Calculations on Ni2NbTa (Imma) with HSE06 yield a calculated bandgap energy of 0.00 eV. Calculations on the (0001) surface of YbAl2Ge2 (P-3m1) (13.5 Å film) with r2SCAN+SOC yield a calculated bandgap energy of 0.00 eV. With LDA, we obtain for the (010) face of CuSc3 (Immm) (7.1 Å thick film) a calculated bandgap energy of 0.00 eV. With GGA-PBEsol, we obtain for a film, in (100) orientation, of Sn4CoMn (~10 Å thick, outermost Sn replaced by Pb) a calculated bandgap energy of 0.00 eV. Calculations on ScPt2Zn (I-4m2) with HSEsol yield a calculated bandgap energy of 0.00 eV. With MGGAC, we obtain for the (11-20) face of AlAuTi (P63/mmc) (4.4 Å thick film) a calculated bandgap energy of 0.00 eV. With HSE12s, we obtain for BaCuSe2 (P4/nmm) a calculated bandgap energy of 0.00 eV. Calculations on Zr3Ti5Si4 (Pm) with TM yield a calculated bandgap energy of 0.00 eV. With mBEEF, we obtain for the (100) surface of ZrNbSb (Pnma) (3.7 Å film) a calculated bandgap energy of 0.00 eV. With HSE06, we obtain for the (110) face of Mo2Ta (P4/mmm) (9.0 Å thick film) a calculated bandgap energy of 0.00 eV. With HSE06, we obtain for Rh6CaBaGe4 (P6/mmm) a calculated bandgap energy of 0.00 eV. With r2SCAN+D3(BJ), we obtain for In4Zn2Se7S (Pm) (remark: doubtful: the gap is so narrow that the bands may be crossed or inverted) a calculated bandgap energy of 0.12 eV. With HSE06, we obtain for the (100) face of Au (C2/m) (8.9 Å thick film) a calculated bandgap energy of 0.00 eV. Experimentally, bulk Au (phase not stated) has a band gap of 0 eV (a metal, no gap). With PBE0, we obtain for U2RbKO6 (Fm-3m) a calculated bandgap energy of 4.24 eV. Calculations on CdMgZnO3 (Cmc21) with GW (G0W0@r2SCAN) yield a calculated bandgap energy of 2.39 eV. Calculations on TaZr2Se5Te (Cm) with rev-vdW-DF2 yield a calculated bandgap energy of 0.00 eV. With AM05, we obtain for Mo2V3Co (R-3m) a calculated bandgap energy of 0.00 eV. Calculations on ZnCN2 (R-3m) with HSE06 yield a calculated bandgap energy of 3.47 eV. In experiments on ZnCN2 (I-42d), the band gap is 4.32 eV (indirect gap). With optB88-vdW, we obtain for the (001) face of FeSi2 (P4/mmm) (10.2 Å thick film) a calculated bandgap energy of 0.00 eV. In experiments on bulk FeSi2 (Cmce), the band gap is 0.87 eV (direct, optical absorption). Calculations on Na2Pb2S3 (C2/m) with r²SCAN yield a calculated bandgap energy of 1.49 eV. With HSE06, we obtain for Sn2Co4YGe4 (I-42m) a calculated bandgap energy of 0.00 eV. With HSE06+D3(BJ), we obtain for TaHf2Se6 (C2/m) a calculated bandgap energy of 0.00 eV. With r²SCAN, we obtain for AlRe8Ti2Zr (P3m1) a calculated bandgap energy of 0.00 eV. With r²SCAN, we obtain for the (100) surface of CaRh2GaGe (I4mm) (10.4 Å film) a calculated bandgap energy of 0.00 eV.